DFT results

compound & symmetry & system & expt. & theory & remark & result \\
\hline
Hf3NbCN3 & Amm2 & - & - & HSE & - & K_0 281 GPa \\
Y3Pd4As4 & Immm & lattice fixed to that of Y3Co4As4 & - & vdW-DF3-opt2 & - & density of states within about 0.4 eV of the Fermi energy 0.383 states/eV per atom \\
LiAgCrO4 & I-4 & +3.6% uniaxial deformation along [001] & - & DFT-LDA & - & calculated E_g 1.60 eV \\
chalcopyrite copper gallium ditelluride & - & +1% [110] uniaxial strain, lateral dimensions fixed & - & r²SCAN & - & electron effective mass 0.07 m0 \\
Au2InSb & P-1 & - & - & TM & doubtful: it includes the strain energy of another functional's geometry & relative energy E_rel (reference: Pm ordering) 2.364 meV/atom \\
calcium difluoride & P42/mnm & - & CaF2 (Fm-3m): volume = 13.59 Å³/atom (diffraction) & PBEsol+U & - & V/N 15.7 Å³/atom \\
CCl2F3I & Cmce & -2.4% uniaxial strain along [001] & - & rVV10 & - & directionally averaged hole effective mass (harmonic mean) 1.310 m0; elastic strain energy 0.225 meV/atom; uniaxial stress σ (positive in tension) -0.185 GPa \\
Mo2WGe2 & P4/mbm & lattice fixed to that of Ti2WGe2 & - & r²SCAN & - & K_0 202 GPa \\
C6H2Al2Cl2O4 & P-1 & - & - & r2SCAN+D3(BJ) & - & calculated density 2.211 g/cm3; mean NN distance 1.428 angstrom; cell length a 4.475 angstrom; lattice constant b 6.067 angstrom; c 7.674 angstrom; mean Al-site bond distance (CN = 2) 1.844 angstrom \\
ZnS & P3m1 & - & ZnS (16-layer polytype, P63mc): volume = 19.78 Å³/atom (diffraction) & r²SCAN & - & V/N 19.6 Å³/atom \\
D03-ordered triiron aluminide & - & +1.5% uniaxial deformation along [110] & unstrained Fe3Al (Fm-3m): saturation moment per atom = 1.3 μB & r²SCAN & doubtful: the cells may differ in a second way, such as a distortion that only some of them made, so their differences needn't come from the stated change & magnetic moment per atom 1.84 Bohr magnetons per atom \\
Rb2TlAuH6 & Fm-3m & - & - & HSE & doubtful: it includes the strain energy of another functional's geometry & ΔE_f 0.03 eV/atom \\
Ag3TlZrS4 & P-43m & - & - & HSE & - & ΔE_f -0.72 eV/atom \\
scheelite-type lutetium vanadate & I41/a & +2.4% uniaxial deformation along [100] & unstrained LuVO4 (I41/amd): band gap = 3.8 eV (single crystal) & GGA-PBEsol & - & calculated E_g 2.42 eV \\
Ce2STeH2 & P-3m1 & - & - & MS1 & - & ΔE_f -1.37 eV/atom \\
LaZnGa2Al4 & P4/mmm & - & - & MACE-MPA-0 (machine-learned potential) & - & K_0 69 GPa \\
PdGeTe4 & P2/m & - & - & HSE06+D3(BJ) & doubtful: it includes the strain energy of another functional's geometry & ΔE_f -0.15 eV/atom \\
Mo2Ga2C & P63/mmc & +1.6% uniaxial strain along [0001] & unstrained Mo2Ga2C (P63/mmc): a = 3.033, c = 18.081 Å & r²SCAN & - & cell length a 3.033 angstrom; c 18.26 angstrom; calculated density 7.837 g/cm3; mean NN distance 2.269 angstrom; shortest bond length from C to its first coordination sphere 2.119 angstrom; d_max from C to its first coordination shell 2.119 angstrom \\
La6UO12 & R-3 & (0001) biaxial strain, ε_∥ = +1.5%, ε_⊥ = 0 & - & GGA-PBEsol & - & lowest zone-centre optic mode frequency (negative when imaginary) 83.34 cm-1; orientationally averaged electronic relative permittivity ε_r,∞ 4.654; n_avg (long-wavelength limit, mean over directions) 2.157; refractive index difference n_e − n_o -0.054 \\
Mo5Ag3 & C2/m & - & - & WC & - & ΔE_f 0.51 eV/atom \\
TiPt2Al & P4/mmm & - & - & r²SCAN & without LO-TO splitting & top zone-centre optical mode 341 cm-1 \\
Ti2MoSi2 & P4/mbm & lattice fixed to that of V2MoSi2 & - & M11-L & - & density of states within about 0.2 eV of the Fermi energy 0.391 states/eV per atom \\
TiCu2Zn & P4/mmm & - & - & GGA-PBEsol & - & density of states within about 0.4 eV of the Fermi energy 0.754 states/eV per atom \\
Ni4GaSn2Sb & I4/mmm & - & - & SOGGA11 & - & V/N 18.3 Å³/atom \\
C4OS5 & Pc & 2 GPa & - & r2SCAN+D3(BJ)-ATM+SOC & - & directionally averaged hole effective mass (harmonic mean) 1.576 m0 \\
Ti3Pt3Ge2Si & Imm2 & - & - & SevenNet-l3i5 (machine-learned potential) & - & ΔE_f -0.92 eV/atom \\
Ba2Pt2Pd2Sb3 & I-4m2 & - & - & GGA-PBEsol & - & density of states within about 0.2 eV of the Fermi energy 0.447 states/eV per atom; shear modulus (VRH average) 30.65 GPa; polycrystalline Young's modulus (Hill) 82.17 GPa; elastic stiffness constant C11 125.0 GPa; elastic stiffness constant C12 51.89 GPa; elastic stiffness constant C13 71.53 GPa \\
cubic caesium silver bismuth bromide & - & 4.5 GPa & Cs2AgBiBr6 (Fm-3m) at ambient pressure: band gap = 1.96 eV (indirect) & r2SCAN+D3(BJ) & - & calculated E_g 1.37 eV \\
LaFAt2 & R3m & - & - & HSE06+D3 & - & cell length a 4.316 angstrom; c 24.88 angstrom; calculated density 7.172 g/cm3; mean NN distance 2.948 angstrom \\
CuCrTe2 & R-3m & 6 GPa & - & TM & - & magnetic moment per atom 0.61 Bohr magnetons per atom \\
AlPS2 & P2/c & - & - & GGA-PBEsol & - & calculated density 2.772 g/cm3; mean NN distance 2.364 angstrom; cell length a 7.679 angstrom; lattice constant b 3.391 angstrom; c 5.816 angstrom; lattice angle β of the conventional cell 105.0 deg \\
Sr2Te3 & P-1 & - & - & HISS & - & electron effective mass 0.22 m0 \\